orthorhombic Ba3ZrTi2O9 in Amm2, no. 38, under biaxial strain of -1% in the (001) plane | PET-OMat-S+D3(BJ) (machine-learned potential) | cell volume per atom 13 Å³ per atom
triclinic MgCdHg2Se4 in P-1, no. 2, under biaxial strain of -2.4% in the (010) plane | DFT (PBEsol) | cell volume per atom 24 Å³ per atom
tetragonal Pt5InGe in P4/mmm, no. 123, under biaxial strain of -1.5% in the (001) plane | hybrid DFT (HSE06) | cell volume per atom 16 Å³ per atom
orthorhombic MnFe3Co2Ni2 in Amm2, no. 38, under 10 GPa pressure | MEAM (force field) | cell volume per atom 11 Å³ per atom
monoclinic In2BP2As in Cm, no. 8 | DFT (r2SCAN) | cell volume per atom 21 Å³ per atom
trigonal VWZn in P3m1, no. 156, under biaxial strain of +2% in the (11-20) plane | DFT (PBEsol) | cell volume per atom 14 Å³ per atom
AuAg2 in Immm | optB88-vdW | cell volume per atom 18 Å³ per atom
Sb2SO5 in Cm, at 5 GPa | MACE-MPA-0 (machine-learned potential) | cell volume per atom 14 Å³ per atom
PuGe2 in C2/c, +0.75% uniaxial strain along [001] | DFT (r2SCAN) | cell volume per atom 22 Å³ per atom; vs experiment: unstrained PuGe2 (I41/amd): volume 19.36 Å³/atom (diffraction)
trigonal Pb4Mg2Se5Te in P-3m1, no. 164 | hybrid DFT (HSE06) | cell volume per atom 27 Å³ per atom
triclinic C12H4F4I2O2 in P-1, no. 2 | PET-MAD-S 1.6+D3(BJ) (machine-learned potential) | cell volume per atom 14 Å³ per atom; vs experiment: volume 14.75 Å³/atom (296 K, diffraction)
monoclinic Mo2P3 in C2/m, no. 12 | hybrid DFT (HSE06) | cell volume per atom 15 Å³ per atom
tetragonal MoZrTi2O8 in P422, no. 89, under 1.5 GPa pressure | CHGNet 0.3.0 (machine-learned potential) | cell volume per atom 11 Å³ per atom
orthorhombic Mg2MoO5 in Cmcm, no. 63, under 5 GPa pressure | MACE-MPA-0 (machine-learned potential) | cell volume per atom 12 Å³ per atom
monoclinic Ti3NbMn4 in C2/m, no. 12 | DFT (r2SCAN) | cell volume per atom 13 Å³ per atom
Cu2CdSnS3Se in Cm, Cm order with 50% unlike pairs | DFT (r2SCAN) | cell volume per atom 22 Å³ per atom